DFT results

| compound | space group | system | method | volume [Å³/atom] | expt. |
|---|---|---|---|---|---|
| B3HO5 | P21/c, #14 | - | r2SCAN meta-GGA | 11.4 | - |
| PRuSc | P-62m, #189 | - | r2SCAN meta-GGA | 14.9 | - |
| CoLiO8S2 | P-4, #81 | - | r²SCAN+U | 14.6 | - |
| Cs4MoO5 | I-4, #82 | - | r²SCAN+rVV10 | 27.2 | - |
| CoSiW | P4122, #91 | ISPIN = 1 | r2SCAN meta-GGA | 12.0 | - |
| IK4O6Rb | Cm, #8 | - | r2SCAN meta-GGA | 17.8 | - |
| Cu3MoO6 | P-1, #2 | - | r2SCAN meta-GGA | 11.7 | - |
| Mn2NiSe3 | P63/mcm, #193 | - | r²SCAN+rVV10 | 18.5 | - |
| Ag2O6OsTa | P21/c, #14 | - | r2SCAN meta-GGA | 11.8 | - |
| GeTc2V | Fm-3m, #225 | - | r2SCAN meta-GGA | 13.7 | - |
| O7PbS2 | P-1, #2 | - | r²SCAN+rVV10 | 13.2 | - |
| InSbS3 | Pnma | - | rev-vdW-DF2 | 23.8 | - |
| B2 HgLi | - | - | GGA-PBE | 18.6 | volume 17.76 Å³/atom (diffraction) |
| BiTi3 | Pm-3m, #221 | ISPIN = 1 | r²SCAN+rVV10 | 18.4 | - |
| alpha-GaPO4 | P3121 | - | GGA-PBE | 13.6 | volume 12.74 Å³/atom (293 K, diffraction) |
| tetragonal KO2 | - | - | GGA-PBE | 17.7 | volume 18.16 Å³/atom (diffraction) |
| rock-salt BaTe | Fm-3m | - | r²SCANh | 44.0 | volume 42.62 Å³/atom (diffraction) |
| CoFe3Mn2O8 | P-1, #2 | - | r2SCAN meta-GGA | 10.5 | - |
| Fe2OBr4 | C2/m | - | r²SCAN+U+rVV10 | 28.2 | - |
| Li3O9Ti4 | Cm, #8 | - | r2SCAN meta-GGA | 10.0 | - |
| ordered AuI0.5Cl0.5 | Amm2, #38 | - | r²SCAN+rVV10 | 29.3 | - |
| BaOSeSiTe | P212121, #19 | - | HSE06+D3 | 25.2 | - |
| Cr2F18K3Ni4 | C2, #5 | - | r²SCAN+U+rVV10 | 14.6 | - |
| Cl9Cs3Lu2 | R3m, #160 | - | r²SCAN+rVV10 | 30.9 | - |